ZrTiPt2Si2 in P-4m2, no. 115 was studied in PET-OMAD-S (machine-learned potential) (remark: without LO-TO splitting), where its top zone-centre optical mode equals 355 cm⁻¹. KLi2PS4 in I-42m was studied in r2SCAN+D4, where its CBM effective mass equals 0.61 m₀. Within HLE17, CdSnS3 in R-3, no. 148 is found to have a direction-averaged hole mass mh (harmonic mean) of 0.993 m₀. NbPdGa in P-6m2 was studied in PET-OMat-S (machine-learned potential), where its polycrystalline shear modulus in the Voigt-Reuss-Hill approximation equals 71.44 GPa, its VRH Young's modulus equals 187.1 GPa, its C11 equals 273.2 GPa, its C12 equals 133.2 GPa, its C13 equals 108.0 GPa and its C33 equals 237.2 GPa. Within SOGGA, Ba2CuAgN in P4/mmm, no. 123 is found to have a ΔHf of -0.25 eV/atom. Within optB88-vdW, CaMgLa2 in Fm-3m, no. 225 is found to have an average volume per atom of 33.8 Å^3/atom. Within LAK, MgGaAlS3Te in P1 is found to have a ΔHf of -1.11 eV/atom. Cu2POF5 in Imm2, no. 44 was studied in SevenNet-0 (machine-learned potential), where its lowest Γ-point phonon frequency excluding acoustic modes (imaginary reported as negative) equals -94.40 cm⁻¹. PdSnSeS2 in C2/m, no. 12 was studied in optB88-vdW, where its direction-averaged hole mass mh (harmonic mean) equals 1.241 m₀ and its highest zone-center phonon frequency of the computed cell equals 340.1 cm⁻¹. Ta4WRu3 in I4/mmm, no. 139 was studied in LDA+SOC (remark: doubtful: it includes the strain energy of another functional's geometry), where its ΔHf equals -0.25 eV/atom. Within DFT-PBEsol, ordered Ba0.8Sr0.2Te in I4/mmm, no. 139 is found to have a calculated band-gap energy of 1.45 eV. Within hybrid DFT (HSE06), Ca2CoO3 in P-3m1, no. 164 is found to have an average volume per atom of 12.2 Å^3/atom. As measured, Ca2CoO3 (Cm) has a volume of 19.71 Å³/atom (diffraction).